Calculated properties

Formula, Symmetry, Case, Functional, Remark, Result, observed
Ti2AuAg3, P4mm, -, PET-OMat-S (machine-learned potential), without LO-TO splitting, ω_max(Γ) 228 1/cm, -
ZnCd4SSe4, Imm2, -, hybrid DFT (HSE06), -, theoretical direct band gap 1.673 eV, -
NaInW2O8 (sodium indium double tungstate), P-3m1, -, DFT-PBEsol, -, direction-averaged hole mass m_h (harmonic mean) 2.730 m₀; shear modulus (VRH average) 14.13 GPa; VRH Young's modulus 38.18 GPa; C11 98.21 GPa; C12 55.07 GPa, -
HfZnBi, I4/mmm, -, DFT-PBEsol, -, cell volume per atom 22 Å³/atom, -
Ba2N2Cl, C2/c, -, r²SCAN+D3(BJ)-ATM, -, formation enthalpy -1.5 eV atom⁻¹, -
TiVCr4, F-43m, -, DFT-PBEsol, without LO-TO splitting, ω_max(Γ) 455 1/cm, -
half-Heusler TiIrSb, -, -, DFT (LDA), -, direction-averaged hole mass m_h (harmonic mean) 0.580 m₀, -
Cu2CdGeS2Se2, C2, -, PET-OMAD-S (machine-learned potential), -, cell volume per atom 21 Å³/atom, -
Si, Ia-3, -, GFN1-xTB (tight binding), without LO-TO splitting, ω_max(Γ) 387 1/cm, "Si (Fd-3m): highest zone-centre phonon 521 cm⁻¹ (at room temperature, by Raman spectroscopy)"
Pb2Ge3SeTe4, Imm2, -, hybrid DFT (HSE06), -, formation enthalpy -0.2 eV atom⁻¹, -
Cr2Ge2STe3, R3m, -, DFT-PBEsol, -, average DOS within approximately ±0.2 eV of the Fermi level 0.295 states/eV per atom; spin polarization ratio near the Fermi energy 98.68 %; largest local spin magnetic moment μ_spin 3.684 Bohr magnetons, -
MgAgNiAl, F-43m, -, LAK, -, average DOS within approximately ±0.2 eV of the Fermi level 0.375 states/eV per atom; average electron speed at the Fermi level 8.697 10⁵ m/s, -
K5CuSbAs, R3m, -, DFT-PBEsol, without LO-TO splitting, ω_max(Γ) 268 1/cm, -
SrO4Br2, Ccce, -, PET-OMAD-S+D3(BJ) (machine-learned potential), -, lowest zone-center optical phonon frequency (negative if imaginary) 62.70 1/cm, -
KLiTa2O6, Fm-3m, -, DFT (r2SCAN), -, cell volume per atom 12 Å³/atom, -
Y3CuZn3Si2, P-62m, -, r²SCAN+rVV10, -, average DOS within approximately ±0.2 eV of the Fermi level 0.248 states/eV per atom, -
CsGeO6I, P312, -, PBEsol+D3(BJ), -, C33 67.69 GPa; C44 15.64 GPa; VRH Poisson's ratio 0.297; aggregate compressional wave velocity V_P 4.555 km s⁻¹; transverse elastic wave velocity in the polycrystal 2.447 km s⁻¹; θ_D^el 320.4 K, -
BaK2SnS2Se2, C2, -, DFT (r2SCAN), doubtful, direction-averaged hole mass m_h (harmonic mean) 0.958 m₀, -
Li3IrO4, Cmmm, -, AM05+SOC, not the ground state, magnetic moment 0.0 μ_B/atom, -
ringwoodite (dimagnesium silicate), -, +3% biaxial strain in the (110) plane, SevenNet-l3i5 (machine-learned potential), -, cell volume per atom 10 Å³/atom, unstrained Mg2SiO4 (Fd-3m): volume 9.36 Å³/atom (diffraction)
CuAg, I41/amd, -, HSE12s, -, B_0 94 GPa, -
HgCd2SSe2, P3m1, on the lattice of HgZn2SSe2, DFT-PBEsol, without LO-TO splitting, ω_max(Γ) 330 1/cm, -
CaAg2SiS4, I222, -, TM, -, formation enthalpy -0.9 eV atom⁻¹, -
NSe, C2/c, at 2 GPa, rVV10, -, theoretical direct band gap 1.407 eV, -
Ti4Cu, I4/m, -, vdW-DF-cx, -, formation enthalpy 0.0 eV atom⁻¹, -
Al4BAs4Sb, R3m, -, DFT-PBEsol, without LO-TO splitting, ω_max(Γ) 613 1/cm, -
YScIn2N4, C2/m, "+2.4% biaxial strain in the (001) plane, other dimensions held", DFT-PBEsol, -, static k value 86, -
Al4Sb3As, R-3m, at 4.5 GPa, DFT-PBEsol, -, theoretical E_g 0.0 eV, -
YPd2Al, P63/mmc, at 3 GPa, DFT-PBEsol, without LO-TO splitting, ω_max(Γ) 305 1/cm, -
Fe4AsP, Imma, -, hybrid DFT (HSE06), not the ground state; doubtful: the cell isn't fully relaxed, magnetic moment 2.1 μ_B/atom, -
NiAu3, P63/mmc, -, DFT-PBEsol, -, average DOS within approximately ±0.2 eV of the Fermi level 0.602 states/eV per atom; relative energy E_rel (reference: P4/mmm structure) 45.94 meV atom⁻¹, -
PbS (lead monosulfide), P21/m, at 1.5 GPa, DFT-PBEsol, doubtful, static k value 34, PbS (Fm-3m) at ambient pressure: static permittivity 170